DFT results

SrAgP (space group P63/mmc) by r2SCAN => volume per atom 23.3 Å³/atom; vs lab value: volume = 23.09 Å³/atom (diffraction)
Ca2ZnP2 (space group Pmmn) by r2SCAN => ε_inf 8.78, min. optical phonon freq. (Γ point) 66 cm⁻¹, ω_max(Γ) with LO–TO splitting 375 cm⁻¹
Th2Hg (space group I4/mcm, tetragonal) by phonons alone in r2SCAN, at 300 K => mean free path of conduction electrons at 300 K with the r2SCAN meta-GGA 3.6 nm
CsAgH2 (space group R-3m, rhombohedral) by r2SCAN+rVV10 => volume per atom 29.5 Å³/atom
CuGa2Si2As5 (space group P1, triclinic) by HSE06 => calculated E_g 0.93 eV
samarium scandate (SmScO3) (space group Pnma, orthorhombic) by r2SCAN => volume per atom 12.7 Å³/atom; vs lab value: volume = 12.70 Å³/atom (diffraction)
Li2Mg2S3 (space group R-3m, rhombohedral), gap: HSE06, wavelength: 589, thickness: 500 by r2SCAN with independent particles and HSE06's gap, at 589 nm => sub-direct-gap refractive index n(589 nm) 2.21, Δn at 589 nm (for hν < direct E_g) 0.004
KTlO (space group P21/m, monoclinic) by r2SCAN+rVV10 => mass density 6.02 g/cm³, cohesive energy 3.15 eV per atom